{"formula": "MnHgSe2", "sg": "Cm", "xc": "SevenNet-0+D3(BJ) (machine-learned potential)", "cell volume per atom [A^3/atom]": 27.1}
{"formula": "MnFe3", "sg": "P-6m2", "xc": "DFT (r2SCAN)", "cell volume per atom [A^3/atom]": 10.1}
{"formula": "Sb4SeTe5", "sg": "P1", "case": "+0.5% biaxial strain in the (010) plane", "xc": "PBE+D3(BJ)", "remark": "doubtful: it relaxed to a cell whose proportions differ from the given one's by over 8%", "cell volume per atom [A^3/atom]": 30.8}
{"formula": "ZnIn2P2I2", "sg": "R3m", "xc": "rVV10", "cell volume per atom [A^3/atom]": 31.0}
{"formula": "EuBi2O4Br", "sg": "P4/mmm", "case": "under biaxial strain of +2.4% in the (001) plane", "xc": "PET-OMat-S (machine-learned potential)", "cell volume per atom [A^3/atom]": 19.0, "measured": "unstrained EuBi2O4Br (P4/mmm): volume 17.46 Å³/atom (diffraction)"}
{"formula": "Ge3Si2C3", "sg": "Amm2", "xc": "PET-OMAD-S (machine-learned potential)", "cell volume per atom [A^3/atom]": 14.1}
{"formula": "Cd2STe", "sg": "R-3m", "xc": "PET-OMat-S (machine-learned potential)", "cell volume per atom [A^3/atom]": 24.8}
{"formula": "CoAl", "sg": "P-6m2", "xc": "DFT (PBEsol)", "cell volume per atom [A^3/atom]": 12.0}
{"formula": "PtPd2NiSi4", "sg": "Pm", "xc": "PW91", "cell volume per atom [A^3/atom]": 14.6}
{"formula": "AuBr", "sg": "I41/amd", "xc": "AM05", "cell volume per atom [A^3/atom]": 30.3, "measured": "volume 27.85 Å³/atom (diffraction)"}
{"formula": "Co4GeSi3", "sg": "R3", "case": "at 4.5 GPa", "xc": "DFT (r2SCAN)", "cell volume per atom [A^3/atom]": 10.8}
{"formula": "MgCd2ZnTe4", "sg": "Cm", "xc": "DFT (r2SCAN)", "cell volume per atom [A^3/atom]": 33.1}
{"formula": "MoTa2NbC4", "sg": "Pmm2", "case": "at a pressure of 5 GPa", "xc": "DFT-LDA", "cell volume per atom [A^3/atom]": 10.8}
{"formula": "CdHg2S3", "sg": "Cm", "case": "-3% biaxial strain in the (100) plane", "xc": "PET-MAD-S 1.6+D3(BJ) (machine-learned potential)", "cell volume per atom [A^3/atom]": 24.7}
{"formula": "TaN", "sg": "P63mc", "xc": "MACE-MPA-0 (machine-learned potential)", "remark": "doubtful: it relaxed to a cell whose proportions differ from the given one's by over 8%", "cell volume per atom [A^3/atom]": 12.7, "measured": "TaN (P6/mmm): volume 11.28 Å³/atom (diffraction)"}
{"formula": "KNa3NiO3", "sg": "Cc", "xc": "PBE+U", "cell volume per atom [A^3/atom]": 16.2}